DFT results

Q: What does r²SCAN+rVV10 give for rhombohedral perovskite BiAlO₃?
A: The volume per atom is 11.0 Å3/atom.

Task: estimate the DFT-r2SCAN result for Ba₃IrO₆ [C2/m, no. 12].
Answer: volume per atom 16.8 Å3/atom

Q: What does DFT-r2SCAN give for Zr₃Zn₃N [Fd3̄m, no. 227]?
A: The volume per atom is 15.7 Å3/atom.

Q: What does DFT-r2SCAN give for Sc3O2N [Immm]?
A: The volume per atom is 11.1 Å3/atom.

Q: What does DFT-PBEsol give for Y₄BS₃ [Cmmm, no. 65]?
A: The volume per atom is 20.1 Å3/atom.

Q: What does DFT-HSE06 give for MnTi2S6 [P-3m1]?
A: The volume per atom is 21.9 Å3/atom.

Task: estimate the DFT-r2SCAN result for ZrSi2-type HfGe₂.
Answer: volume per atom 17.8 Å3/atom
In experiments on it, the volume is 18.03 Å³/atom (diffraction).

Q: What does HSE06+D3 give for AgSbS₂ [Pnma, no. 62]?
A: The volume per atom is 22.2 Å3/atom.
As measured, AgSbS2 (C2/c) has a volume of 23.17 Å³/atom (diffraction).

Q: What does DFT-r2SCAN give for V₇Ir [Im3̄m, no. 229]?
A: The volume per atom is 13.2 Å3/atom.

Q: What does r²SCAN+rVV10 give for Mg₂Cd₂TeSe₃ [P4̄m2, no. 115]?
A: The volume per atom is 28.6 Å3/atom.

Task: estimate the DFT-r2SCAN result for BaSn₃O₄ [R3m, no. 160].
Answer: volume per atom 20.6 Å3/atom

Task: estimate the DFT-r2SCAN result for CdAs2O6 [P-31m].
Answer: volume per atom 11.1 Å3/atom
As measured, it has a volume of 10.91 Å³/atom (293 K, diffraction).

Task: estimate the r²SCAN+U result for GaV3O8 [Cm].
Answer: volume per atom 11.4 Å3/atom

Q: What does revTPSS give for LaFeB [P4/nmm, no. 129]?
A: The volume per atom is 17.9 Å3/atom.

Task: estimate the DFT-r2SCAN result for SnGe₂Si [P4̄m2, no. 115].
Answer: volume per atom 24.8 Å3/atom

Task: estimate the r²SCAN+U result for MnSnF₆ [R3̄, no. 148].
Answer: volume per atom 14.5 Å3/atom
Measurements on MnSnF6 (R-3) find a volume of 14.93 Å³/atom (diffraction).

Task: estimate the DFT-r2SCAN result for Mn3Co4Si [R-3m].
Answer: volume per atom 11.2 Å3/atom

Task: estimate the r²SCAN+rVV10 result for Sr2AsCl [R-3m].
Answer: volume per atom 30.6 Å3/atom

Q: What does HSE06+D3 give for GeSb₄S₇ [P3̄m1, no. 164]?
A: The volume per atom is 22.3 Å3/atom.

Task: estimate the DFT-r2SCAN result for Nb4CuSi [P4/mcc].
Answer: volume per atom 16.2 Å3/atom

Q: What does r²SCAN+rVV10 give for TlCuTiS₃ [Cmcm, no. 63]?
A: The volume per atom is 19.6 Å3/atom.

Task: estimate the r²SCAN+rVV10 result for MgZn2Se3 [Imm2].
Answer: volume per atom 23.6 Å3/atom

Task: estimate the DFT-r2SCAN result for Cu₃SnP₇ [P2₁/m, no. 11].
Answer: volume per atom 17.7 Å3/atom

Task: estimate the DFT-HSE06 result for Zn₂Ge₃O₈ [P4₃32, no. 212].
Answer: volume per atom 10.7 Å3/atom
Measurements on Zn2Ge3O8 (P4332) find a volume of 10.65 Å³/atom (diffraction).